Computed values

Compound; Space group; System; Method; Calculated band gap Eg [eV]; lab value
TaB2; I41/amd; -; r2SCAN; 0.00; TaB2 (P6/mmm): band gap 0 eV (metallic, no gap)
tetragonal Mg2AuSn; P4/mmm; -; HSE06; 0.00; -
monoclinic Ag5BiF8; C2/m; -; HSE06; 3.31; -
triclinic FeN4; P-1; -3% biaxial strain in the (001) plane; PBEsol; 0.00; -
HgAl2Se4; P-42m; -; B1WC; 2.01; -
InGa2Al3As6; Pmm2; -; HSE06; 1.64; -
rhombohedral Cd3Hg2S5; R3m; -3% uniaxial strain along [0001]; HSE06; 1.15; -
monoclinic AgPb2Br5; C2/c; -; HSE06; 3.04; -
rhombohedral Sr2AsCl; R-3m; +3% biaxial strain in the (0001) plane; r2SCAN; 1.79; -
InFeF6; P-1; -1.5% uniaxial strain along [11-20], other dimensions held; r²SCAN+rVV10; 2.73; -
orthorhombic ZnGaSn; Fmmm; -; BEEF-vdW; 0.00; -
rhombohedral BaSbO3; R-3; -; PBEsol; 0.68; BaSbO3 (breathing-distorted cubic perovskite, Fm-3m): smallest direct gap 2.54 eV (powder, 300 K, diffuse reflectance spectroscopy)